Calculated properties

formula & space group & system & method & average volume per atom [A^3/atom] & experiment \\
\hline
Hg3Al3S3IBr2 & P31m & - & r²SCAN & 28.9 & - \\
CoSi & Pnma & - & optB88-vdW & 11.8 & - \\
Hg6SSe2Te3 & Pm & - & r²SCAN & 31.7 & - \\
IrTi2Si3 & P4/mmm & - & rev-vdW-DF2 & 14.1 & - \\
VNb3Se2 & P4mm & - & r2SCAN+D3(BJ) & 18.1 & - \\
Hg6S5Se & C2/m & - & r²SCAN & 21.5 & - \\
VTaP2 & Pmc21 & - & r2SCAN+SOC & 14.8 & - \\
B4PAsSb2 & R3m & -0.5% uniaxial strain along [11-20] & PET-OMAD-S+D3(BJ) (machine-learned potential) & 14.7 & - \\
CdI2-type HfSe2 & - & at 3 GPa & LDA+SOC & 21.7 & - \\
PdNiRh4La2B2 & I4/mmm & -1.5% uniaxial strain along [001] & r²SCAN & 15.2 & - \\
ZnCu2SnTe3Se & Cm & - & HSEsol & 26.5 & - \\
ZnMgCsBO3Br2 & R3 & - & r²SCAN & 25.2 & - \\
Co2RuNb & P4/mmm & - & PET-OMat-S (machine-learned potential) & 13.0 & - \\
ZnPt2Ru & I-4m2 & - & HSE06 & 14.3 & - \\
SnAg7 & Fm-3m & - & MACE-MPA-0 (machine-learned potential) & 18.7 & - \\
Zn4SSeTe2 & P-42m & - & r²SCAN & 24.7 & - \\
NiRhZn4 & I4/mmm & - & r2SCAN+rVV10 & 15.5 & - \\
GaAl2Zn6V3 & C2/m & -2.25% biaxial strain in the (001) plane & SOGGA11 & 14.5 & - \\
Ti2Zr2GeSi & P4mm & +2% biaxial strain in the (001) plane & PBEsol & 17.9 & - \\
SnAu2Sb & R-3m & -0.75% biaxial strain in the (11-20) plane & HSE06 & 23.0 & - \\
ThCr2Si2-type Ir2SmSi2 & - & - & PBEsol & 16.6 & - \\
Pb4CdSe2Te3 & R3m & - & r²SCAN & 31.2 & - \\
SnBaN & P42/mmc & - & MACE-MPA-0 (machine-learned potential) & 24.5 & - \\
Ta2O5 & Cmmm & +2.4% biaxial strain in the (100) plane & PBEsol & 14.2 & unstrained Ta2O5 (Pmmm): volume = 12.73 Å³/atom (diffraction) \\